formula	space group	case	functional	remark	atomic volume [Å^3/atom]	observed
CaZnSn	P6₃mc	external pressure of 1.5 GPa	r²SCAN	-	23	CaZnSn (P63mc) at ambient pressure: volume 23.86 Å³/atom (diffraction)
CaCu₄Bi₂	R3̄m	-	HSE	-	20	-
AgCaSbO₄	I4̄	-	HISS	doubtful: it relaxed to a cell whose proportions differ from the given one's by over 8%	20	-
CoPt₈	I4/mmm	-	HSE	doubtful	15	-
ScMoV₄	F4̄3m	-	PET-OMat-S (machine-learned potential)	-	15	-
Ge7Si3	R3m	+2.4% biaxial strain in the (11-20) plane	HSE	-	23	-
ordered ScTe₀.₅S₀.₅	R3m	-	r2SCAN+D3(BJ)-ATM	-	21	-
ordered Hg₀.₆Zn₀.₄Te	I4̄m2	uniaxial strain ε = +2.4% along [001]	r2SCAN+D3(BJ)	-	32	-
MgSc₂InN	P4/mmm	-	GGA-PBEsol	-	17	-
GaAlPSb	Pmc21	-	PET-OMAD-S (machine-learned potential)	-	24	-
CaAg₂In	P4/mmm	-	vdW-DF-cx	-	22	-
ordered BeCd₀.₅Zn₀.₅TeSe	Pmm2	-	GGA-PBEsol	-	23	-
BaAl₂Te₄	Cccm	-	vdW-DF2	-	40	BaAl2Te4 (P4/nbm): volume 34.77 Å³/atom (diffraction)
ZrTa₅Al₃C₃	Cm	-	r²SCAN	-	15	-
NaCl-type gallium(III) phosphide	-	-	HSE	-	17	GaP (F-43m): volume 20.24 Å³/atom (diffraction)
germanium monoselenide	R3̄m	-	DFT-LDA	-	22	GeSe (Pnma): volume 22.57 Å³/atom (diffraction)
BiAuTe₂	R3̄m	-	HSE	-	39	-
AgAlSn	F4̄3m	-	GGA-PBEsol	-	22	-
barium indate	I4̄2m	-	GGA-PBEsol	-	17	Ba2In2O5 (Ima2): volume 16.97 Å³/atom (diffraction)
SrZnSi₃	I4mm	-	r2SCAN+SOC	-	19	-
Cs₃Ag₂Cl₂Br₃	I4/mmm	-	rMS-RPBEl	-	42	-
MgAu₃B	Amm2	-	MACE-MPA-0 (machine-learned potential)	-	17	-
Mg₄Cu₃Ga	P4/mmm	-	r2SCAN+SOC	-	16	-
HfZr2B6	P6/mmm	-	GGA-PBEsol	-	10	-